Calculated properties

| crystal | space group | case | theory | calculated electronic band gap [eV] | measured |
|---|---|---|---|---|---|
| YGdO3 | #156 | fixed LaYO3 cell | GGA-PBE | 2.95 | - |
| PbSrF4 | #123 | - | GW (G0W0 from PBE) | 6.59 | - |
| CoGe2 | Cmce | - | DFT-LDA | 0.00 | CoGe2 (phase not stated): band gap 0 eV (metallic, no gap) |
| cubic CdF2 | - | biaxially strained by -2.4% in the (001) plane | HSE06@PBE | 5.18 | unstrained CdF2 (Fm-3m): band gap 8.0 eV (approximate value) |
| CdV3N | #221 | - | GGA-PBEsol | 0.00 | - |
| SiSSe | #156 | shear strain of +2.25% between the [1-100] and [0001] directions | GW (G0W0 from PBE) | 1.42 | - |
| ScInO3 | P63/mmc | +3% biaxial strain in the (10-10) plane | GGA-PBE | 2.28 | - |
| rhombohedral double perovskite TaBiBa2O6 | - | biaxially strained by -1.6% in the (0001) plane | B3LYP+D3(BJ)-ATM | 4.01 | TaBiBa2O6 (R-3): band gap 3.2 eV (film, 40 nm, optical absorption) |